[r²SCAN] orthorhombic MnNaAsO4 [Pnma]: maximum atom-resolved spin moment = 4.570 μB
[r²SCAN+rVV10] cubic Cr2MgS4 [Fd-3m], at 5 GPa: mean atomic volume = 18 Å3/atom
[LDA] monoclinic Sc2GeSiO7 [C2/m], C2/m order with 100% unlike pairs (remark: doubtful): direction-averaged hole mass mh (harmonic mean) = 2.696 m0
[PBE] rhombohedral ordered Mg0.5Zn0.5O [R-3m], -2% biaxial strain in the (0001) plane: CBM effective mass = 0.28 m0
[PBEsol] LiTaRu2 [Fm-3m]: E_form = -0.1 eV per atom
[PBEsol+U] MnBr2, sheet: VBM depth below vacuum = 6.7 eV
[PBE+U] orthorhombic Ni2Tl2Si2O7 [Ama2]: mean atomic volume = 15 Å3/atom
[PBE+D3(BJ)] NiIrCl6 [C2]: electronic density of states near the Fermi level (within about 0.2 eV) = 0.639 states/eV per atom, spin polarization near the Fermi level = 82.27 %, maximum atom-resolved spin moment = 1.134 μB
[PBE] cubic ZnLa [Pm-3m]: mean atomic volume = 27 Å3/atom; vs experiment: volume 26.37 Å³/atom (diffraction)
[WC] cubic Al2Li [Fm-3m]: mean atomic volume = 18 Å3/atom
[PBE] tetragonal ordered Hf0.5Zr0.5O2 [P-4m2], +1.6% uniaxial strain along [001]: theoretical E_gap = 4.3 eV
[r²SCAN] trigonal CV2 [P-3m1], +0.75% biaxial strain in the (0001) plane: lowest optical phonon frequency at Γ (imaginary shown as negative) = 213.0 cm⁻¹